## WO3 (Pm-3m), -3% biaxial strain in the (110) plane, other dimensions held
DFT-PBE results
strain-induced change in total energy: 48.15 meV atom⁻¹
direction-averaged in-plane stress σ_ip (positive for tension): -19.11 GPa

## WSnO5 (Cm), at 10 GPa
DFT (r2SCAN) results
atomic volume: 12 Å3/atom

## PdCo10Fe3 (P3m1)
DFT (LDA) results
net magnetic moment μ: 1.5 Bohr magnetons per atom

## anatase-type SnO2 (I4_1/amd)
DFT-PBEsol results
effective mass of electrons: 0.21 mₑ
experiment: SnO2 (P42/mnm): electron mass 0.3 m_e (density-of-states)

## PtCs2I3F3 (Fmm2)
DFT (r2SCAN) results
remark: doubtful
cell parameter a: 9.167 Å

## In3Sc2AlN6 (P31m)
PBE0 results
computed bandgap: 3.4 eV

## Ga2Zr3 (P4/mbm), -1.5% biaxial strain in the (001) plane
PET-OMAD-S (machine-learned potential) results
atomic volume: 19 Å3/atom
experiment: unstrained Ga2Zr3 (P4/mbm): volume 19.94 Å³/atom (diffraction)

## double perovskite Pb2ScSbO6
DFT (r2SCAN) results
effective mass of electrons: 0.31 mₑ

## ordered Zr0.5Ti0.5N (P4/mmm), -0.8% biaxial strain in the (001) plane
DFT-PBE results
computed bandgap: 0.0 eV

## ZrAg2BaTe4 (Cmm2), +3% uniaxial strain along [100], other dimensions held
SevenNet-l3i5 (machine-learned potential) results
min. optical phonon freq. at Γ (imag. as negative): 24.94 cm⁻¹

## NbFeTe2Se2 (P-6m2)
rVV10 results
net magnetic moment μ: 0.3 Bohr magnetons per atom

## NiPtTi2Ge2 (P-4m2)
r²SCAN+rVV10 results
remark: doubtful: it includes the strain energy of another functional's geometry
formation energy: -0.9 eV per atom

## PbHfO2S (P4/mmm), at 15 GPa
PET-OMAD-S (machine-learned potential) results
atomic volume: 15 Å3/atom

## Ba2CoMoO6 (Fm-3m), at 10 GPa
PBEsol+U results
net magnetic moment μ: 0.3 Bohr magnetons per atom

## MnRh (Pm-3m)
DFT-PBEsol results
net magnetic moment μ: 2.0 Bohr magnetons per atom

## ordered SrHf0.5Zr0.5O3 (P4/m)
DFT-PBEsol results
hole conductivity effective mass (directional harmonic mean): 1.218 mₑ
Voigt–Reuss–Hill shear modulus: 99.63 GPa
E_VRH: 247.6 GPa
stiffness matrix element C11: 254.2 GPa
stiffness matrix element C12: 94.43 GPa